| compound | symmetry | case | measured | functional | remark | result |
|---|---|---|---|---|---|---|
| cubic TiV$_{2}$Au | No. 216 | lattice fixed to that of TiV$_{2}$Ir | - | r²SCAN | - | N(E) within ~0.2 eV of E$_{F}$ 1.142 states/eV per atom; average Fermi velocity 2.354 10⁵ m/s; Drude ħω_p (rms average over x, y and z) 3.832 eV; ρ × λ (directional average) 8.842 10⁻¹⁶ Ω m² |
| tetragonal NaLiGa$_{2}$Te$_{4}$ | No. 82 | - | - | HSE | - | lowest Γ-point phonon frequency excluding acoustic modes (imaginary reported as negative) 41.73 cm⁻¹ |
| Ga5AlSb5As | P3m1 | - | - | r²SCAN+rVV10 | - | volume 28 Å3/atom |
| orthorhombic tin monoxide | No. 31 | [100]–[010] shear strain: +1.5% | - | rVV10 | - | strain energy per atom 0.052 meV/atom; shear stress 0.062 GPa |
| GaAlO2 | R-3m | -2.4% uniaxial strain along [1-100] | - | r²SCAN | - | volume 10 Å3/atom |
| rhombohedral zirconium disulfide | No. 166 | - | ZrS2 (1T trigonal (phase I), P-3m1): highest zone-centre phonon = 332.7 cm⁻¹ (powder, Raman scattering) | r²SCAN+D3(BJ) | without LO-TO splitting | highest Γ-point phonon frequency 354 cm⁻¹ |
| trigonal Al$_{2}$NP | No. 156 | - | - | r²SCAN | - | a 3.473 Å; unit cell dimension c 17.17 Å; ρ 2.747 g/cm³; mean nearest-neighbor separation 2.033 Å; shortest P nearest-neighbour distance 2.240 Å; distance from phosphorus to the furthest atom in its first coordination sphere 2.366 Å |
| monoclinic TaAu$_{5}$ | No. 12 | pressure: 9 GPa | - | r²SCAN | - | a 12.19 Å; b lattice parameter 2.842 Å; unit cell dimension c 5.991 Å; ρ 19.25 g/cm³; mean nearest-neighbor separation 2.814 Å; shortest Au nearest-neighbour distance 2.800 Å |
| Ga9NAs8 | P31m | +1.6% biaxial strain in the (10-10) plane | - | GGA-PBEsol | - | strain energy per atom 5.123 meV/atom; average in-plane normal stress (+ tensile, − compressive) 2.431 GPa |
| orthorhombic TaRh$_{5}$ | No. 65 | - | - | GGA-PBEsol | - | enthalpy of formation -0.4 eV per atom |
| AuAg3 | I4/mmm | -1% biaxial strain in the (001) plane | - | r²SCAN+D3(BJ)-ATM | - | N(E) within ~0.2 eV of E$_{F}$ 0.248 states/eV per atom; average Fermi velocity 13.49 10⁵ m/s; strain energy per atom 1.237 meV/atom; average in-plane normal stress (+ tensile, − compressive) -1.118 GPa |
| orthorhombic Ba$_{2}$Cd$_{2}$Au$_{4}$ZnCu | No. 21 | - | - | HSE | - | enthalpy of formation -0.4 eV per atom |